First-principles data

HSE06 hybrid DFT gives orthorhombic ordered Mg0.5Zn0.5S in Pmc2_1 (-3.6% uniaxial strain along [010]) a calculated Eg^dir of 3.724 eV, a direction-averaged hole mass mh (harmonic mean) of 0.640 m₀, an energy difference ΔE with respect to the unstrained lattice of 6.397 meV atom⁻¹ and an axial stress under uniaxial loading (tensile positive) of -2.564 GPa.
r2SCAN meta-GGA predicts that rhombohedral Zr6CAs in R-3 has a second-order elastic constant C33 of 190.8 GPa, a second-order elastic constant C44 of 36.07 GPa, a VRH Poisson's ratio of 0.346, a longitudinal wave velocity of the polycrystalline aggregate of 4.942 km/s, a transverse wave speed cT in a polycrystalline solid of 2.398 km/s and a Debye temperature from elastic constants of 294.4 K.
r2SCAN+rVV10 predicts that orthorhombic ordered Sn0.5Ge0.5Se in Pmn2_1 (+1% uniaxial strain along [100]) has a lattice parameter a of 4.003 angstrom, a b-axis lattice constant of 11.24 angstrom, a unit cell dimension c of 4.534 angstrom, a calculated density of 5.688 g/cm3, an average nearest-neighbor distance of 2.654 angstrom and a shortest Sn–neighbor distance in the first coordination shell of 2.758 angstrom.
r2SCAN meta-GGA gives cubic ordered Mg0.25Zn0.75S in P-43m a mean atomic volume of 20.3 A^3/atom.
DFT (PBEsol) gives orthorhombic Co3FeGe in Cmcm (at 2 GPa) an average DOS within approximately ±0.2 eV of the Fermi level of 0.705 states/eV per atom, a spin polarization around the Fermi energy of -32.59 % and a highest spin magnetic moment among all atomic sites of 2.679 Bohr magnetons.
HSE06 hybrid DFT gives monoclinic Au9PdAg2 in C2/m an average DOS within approximately ±0.4 eV of the Fermi level of 0.251 states/eV per atom.
SG4 predicts that tetragonal PtNiPd2Ge2 in P-4m2 has an average DOS within approximately ±0.2 eV of the Fermi level of 0.189 states/eV per atom.
HSE06 hybrid DFT predicts that rhombohedral ordered Mg0.5Zn0.5HfPt2 in R-3m (+2.4% uniaxial strain along [0001]) has a calculated electronic band gap of 0.00 eV.
DFT (PBEsol) predicts that orthorhombic GaIn2S in Cmcm (-3% biaxial strain in the (010) plane, other dimensions held) has an average DOS within approximately ±0.2 eV of the Fermi level of 0.347 states/eV per atom and an average of the two in-plane principal stresses (tension taken as positive) of -4.219 GPa.
DFT (PBEsol) predicts that rhombohedral Nb2WV2 in R-3m has a bulk modulus K of 211 GPa.
rev-vdW-DF2 gives monoclinic ZnPb2O2Cl2 in C2/m a formation energy of -1.41 eV per atom.
DFT (PBEsol) predicts that orthorhombic LuLaS3 in Pnma has a direction-averaged hole mass mh (harmonic mean) of 0.466 m₀.
evGW0@r2SCAN gives monoclinic GaMgF5 in C2/c (-1.2% biaxial strain in the (100) plane) a calculated electronic band gap of 10.66 eV.
r2SCAN meta-GGA predicts that Ga7N3As3Sb in Imm2 (+1% uniaxial strain along [100]) has an energy difference ΔE with respect to the unstrained lattice of 0.896 meV atom⁻¹ and an axial stress under uniaxial loading (tensile positive) of 1.535 GPa.
r2SCAN meta-GGA gives an isolated sheet of As2Se3 (-1.2% biaxial strain in its plane) a min. optical phonon freq. at Γ (imag. as negative) of 29.66 1/cm.
HSE03 gives AlTi3C2 MAX phase (+4.5% shear strain between [1-100] and [0001]) a calculated electronic band gap of 0.00 eV. When unstrained AlTi3C2 (MAX phase, P63/mmc) is measured, the band gap is 0 eV (a metal, no gap).
HISS predicts that CO2 in Pbcn (at 1 GPa) has a CBM effective mass of 0.72 m₀.
BEEF-vdW gives monoclinic IrCo3Rh8Mo4 in Cm a magnetization M of 0.19 Bohr magnetons per atom.
evGW@r2SCAN predicts that rhombohedral Cd4SnTe5 in R3m has a calculated electronic band gap of 1.31 eV.
DFT (PBEsol) predicts that monoclinic InCu5F8 in C2/m (remark: doubtful: it relaxed to a cell whose proportions differ from the given one's by over 8%) has a calculated electronic band gap of 0.23 eV.
MACE-MPA-0 (machine-learned potential) predicts that hexagonal NbB2 in P6/mmm (on the lattice of WB2) has a G_Hill of 261.0 GPa, a Hill-averaged Young's modulus of 613.8 GPa, a second-order elastic constant C11 of 663.1 GPa, a second-order elastic constant C12 of 100.7 GPa, a second-order elastic constant C13 of 216.4 GPa and a second-order elastic constant C33 of 456.1 GPa. Experimentally, unstrained NbB2 (P6/mmm) has a Young's modulus of 539 GPa (powder).
SG4 gives Y3RuSn3Ge2 in P-62m (+0.75% uniaxial strain along [1-100]) a calculated electronic band gap of 0.00 eV.
r2SCAN meta-GGA gives hexagonal In3Co3Pd2 in P-62m a mean atomic volume of 16.7 A^3/atom.
DFT (PBEsol) gives Sn4Zn2Se5Te in P3m1 a formation energy of -0.31 eV per atom.
rev-vdW-DF2 predicts that an isolated sheet of Mo2WS6 (+1.5% biaxial strain in its plane) has an ionisation energy of 5.91 eV.
r2SCAN meta-GGA gives tetragonal La2GdO4Cl in P4/mmm a mean atomic volume of 18.5 A^3/atom.
SG4 predicts that monoclinic ordered LaCdSi0.25Ge0.75 in C2 has a mean atomic volume of 24.8 A^3/atom.
mBJ predicts that cubic Sn3P4 in P-43m has an absorption edge at α = 10 μm⁻¹ of 1.914 eV, a spectral reflectance at 589 nm of 38.89 %, a n(589 nm) of 4.180, an absorption index k at 589 nm of 0.727, a n(193 nm) of 1.304 and an absorption index k at 193 nm of 2.551.
r2SCAN-L gives monoclinic HfTa3O8 in P2/c (remark: doubtful: the cells may differ in a second way, such as a distortion that only some of them made, so their differences needn't come from the stated change) an average DOS within approximately ±0.4 eV of the Fermi level of 0.558 states/eV per atom.
DFT (PBEsol) gives TlCuSe in P63/mmc (remark: doubtful: differences from other cells or methods may come from unequal k-meshes, smearings or other settings) a bulk modulus K of 52 GPa.
HSE12 predicts that monoclinic ordered Na2CuI2.5Cl0.5 in C2/m has a calculated Eg^dir of 3.682 eV.
SevenNet-0 (machine-learned potential) gives La2Pd6In in P-3m1 a mean atomic volume of 20.6 A^3/atom.